Computed values

cadmium tin diphosphide chalcopyrite
functional: hybrid DFT (HSE06)
theoretical electronic band gap: 1.14 eV
experiment: band gap 1.14 eV

pyrochlore scandium pyrosilicate
functional: DD-r²SCANH
theoretical electronic band gap: 6.72 eV

barium zinc niobium oxide (Ba₃ZnNb₂O₉) (P-3m1)
functional: hybrid DFT (HSE06)
theoretical electronic band gap: 4.35 eV

Ba₄Bi₂O (I4mm)
functional: hybrid DFT (HSE06)
theoretical electronic band gap: 1.07 eV

ZrPdGe (Pnma)
functional: DFT (r2SCAN)
theoretical electronic band gap: 0.00 eV

Sr2MgTeO6 (C2/m)
functional: hybrid DFT (HSE06)
theoretical electronic band gap: 4.58 eV

AlK₃O₃ (C2/m)
functional: DD-RSH-CAM
theoretical electronic band gap: 7.01 eV

orthorhombic CaHfO3 (Pnma)
functional: DD-r²SCANH with spin-orbit coupling
theoretical electronic band gap: 7.19 eV

WMo3Se8 (P-6m2)
functional: hybrid DFT (HSE06)
theoretical electronic band gap: 1.33 eV

GaGeSe (R-3m)
functional: hybrid DFT (HSE06)
theoretical electronic band gap: 1.03 eV

lead aluminate (PbAl₂O₄) (Ama2)
functional: QSGW
theoretical electronic band gap: 7.54 eV

paraelectric lead bismuth niobate
functional: an optimally tuned hybrid with spin-orbit coupling
theoretical electronic band gap: 2.42 eV
experiment: PbBi2Nb2O9 (Cmc21): optical gap 2.88 eV (at an unstated temperature, by diffuse reflectance, on a powder)